First-principles data

Q: What does GGA-PBEsol give for KRb2BP2 in I4/mmm?
A: The theoretical density is 2.259 g/cm^3, the average nearest-neighbour interatomic distance is 2.606 Å, the lattice parameter a is 5.251 Å, the c is 15.08 Å and the average Rb-site bond length (4 nearest neighbors) is 3.296 Å.

Task: estimate the r²SCAN result for Co4AsP3SeS3 in R3.
Answer: mh* (harmonic average over directions) 0.491 mₑ, Γ-point frequency of the computational cell's topmost phonon branch 453.0 cm-1 and energy of mixing ΔE_mix (reference states: Co₄P₄SeS₃ and Co₄As₄SeS₃, both in space group R3) 17.05 meV per atom

Q: What does r²SCAN give for Nb3Mo5 in C2?
A: The electron-phonon mass enhancement parameter λ is 0.268 and the electron MFP at 300 K is 16.09 nm.

Task: estimate the GFN1-xTB (tight binding) result for Al₄NP₂As in #6.
Answer: B0 71 GPa

Q: What does GGA-PBEsol give for Ru₂Ga₃ in #139 (uniaxial [100] strain of +1.5%)?
A: The average DOS within approximately ±0.2 eV of the Fermi level is 0.418 states/eV per atom, the ΔE vs. the undeformed cell is 2.115 meV per atom and the σ (uniaxial, tension positive) is 3.275 GPa.

Task: estimate the rVV10 result for Zn₆Te₅S in #8.
Answer: cell volume per atom 27.7 A^3/atom

Q: What does HSE give for Sr₂ZnSbBi in #59?
A: The computed E_gap is 0.28 eV.

Q: What does PET-OMAD-S (machine-learned potential) give for CdHgSTe in Pmm2?
A: The cell volume per atom is 29.4 A^3/atom.

Experiment gives ScNbO4 (P2/c) an optical gap of 4.8 eV (from a fit with excitons, not a Tauc plot, at room temperature, by diffuse reflectance, on a powder).
Task: estimate the HSE result for wolframite-type scandium niobate (under biaxial strain of +3% in the (001) plane, other dimensions fixed).
Answer: computed direct gap Eg,dir 4.974 eV

Q: What does r²SCAN give for Na₃Eu₂BiS₆ in #12 (remark: doubtful: the cells may be in different spin or electronic states, so their differences needn't come from the stated change)?
A: The Γ-point frequency of the computational cell's topmost phonon branch is 242.7 cm-1.

Q: What does SevenNet-0+D3(BJ) (machine-learned potential) give for Ba₄BiAs₃O₁₀ in #1?
A: The cell volume per atom is 17.9 A^3/atom.

Q: What does DFT-LDA give for WC-type hafnium monosulfide in #187 (under biaxial strain of +1.2% in the (112̄0) plane)?
A: The average DOS within approximately ±0.2 eV of the Fermi level is 0.064 states/eV per atom.

Q: What does CHGNet 0.3.0 (machine-learned potential) give for Lu₂AsBi in #166 (remark: without LO-TO splitting)?
A: The top zone-centre optical mode is 146 cm-1.

Q: What does GGA-PBEsol give for strontium hexafluorogermanate in #225 (remark: without LO-TO splitting)?
A: The top zone-centre optical mode is 637 cm-1.

Q: What does PET-OMAD-S (machine-learned potential) give for Li3YSc2S3Te3 in P31m (+0.8% biaxial strain in the (10-10) plane) (remark: without LO-TO splitting)?
A: The top zone-centre optical mode is 372 cm-1.

Q: What does r2SCAN+rVV10 give for orthorhombic nickel germanide (uniaxial strain ∥ [010]: +3%, transverse dimensions constant) (remark: doubtful)?
A: The ΔE vs. the undeformed cell is 7.394 meV per atom.

Measurements on In0.8Ga0.2As (alloy, F-43m) find a highest zone-centre phonon of 250 cm⁻¹ (far-infrared reflectivity).
Task: estimate the SevenNet-l3i5 (machine-learned potential) result for ordered In₀.₈Ga₀.₂As in #44 (remark: without LO-TO splitting).
Answer: top zone-centre optical mode 220 cm-1

Q: What does HSE give for Ti2HfCN2 in Imm2?
A: The cell volume per atom is 10.4 A^3/atom.

Measurements on BiVO4 (Pbcn) find a volume of 13.51 Å³/atom (diffraction).
Task: estimate the r2SCAN+D3(BJ) result for BiVO4 in Pbcn.
Answer: cell volume per atom 13.1 A^3/atom

Q: What does r2SCAN+SOC give for NbPt₂Al₃ in #123?
A: The formation energy from the elements is -0.77 eV atom⁻¹.

Task: estimate the r²SCAN result for In₂Ga₂AsSbP₂ in #6.
Answer: computed E_gap 0.34 eV

Task: estimate the r²SCAN result for scandium vanadate in #13 (uniaxial [010] strain of -2.4%).
Answer: ΔE vs. the undeformed cell 2.585 meV per atom and σ (uniaxial, tension positive) -3.428 GPa

Task: estimate the r²SCAN result for Ba₃Sr₃O₂S₄ in #8.
Answer: mh* (harmonic average over directions) 0.764 mₑ, Γ-point frequency of the computational cell's topmost phonon branch 327.4 cm-1 and energy of mixing ΔE_mix (reference states: Ba₃OS₂ and Sr₃OS₂, both in space group P3̄m1) 20.38 meV per atom

Q: What does DD-RSH-CAM give for Ba2SrB2O6 in R-3m?
A: The computed direct gap Eg,dir is 6.967 eV.

Q: What does HSE give for RbCdPBr₃Cl₃ in #1 (remark: doubtful: it includes the strain energy of another functional's geometry)?
A: The formation energy from the elements is -1.00 eV atom⁻¹.

Task: estimate the GGA-PBEsol result for Mg₅CdTe₆ in #157.
Answer: computed E_gap 2.06 eV

Task: estimate the DFT-LDA result for Ga₂Al₃P₂Sb₃ in #160 (P = 6 GPa).
Answer: computed E_gap 0.35 eV

Q: What does GGA-PBEsol give for Zn₂HgSe₂Te in #8 (strained +0.75% in shear between [100] and [010])?
A: The ΔE vs. the undeformed cell is 0.072 meV per atom and the τ_shear is 0.131 GPa.

Task: estimate the HSE result for Zn₂Ga₂O₅ in #160 (under biaxial strain of +1.5% in the (101̄0) plane).
Answer: lowest optical phonon frequency at Γ (imaginary shown as negative) 65.57 cm-1

Q: What does r²SCAN give for CoVO₃ in #148?
A: The cell volume per atom is 9.8 A^3/atom.

Q: What does GGA-PBEsol give for MgCdSSe in #25?
A: The cell volume per atom is 25.3 A^3/atom.

Task: estimate the BEEF-vdW result for SrCa3S4 in P4/mmm (-1.5% uniaxial strain along [110]) (remark: without LO-TO splitting).
Answer: top zone-centre optical mode 279 cm-1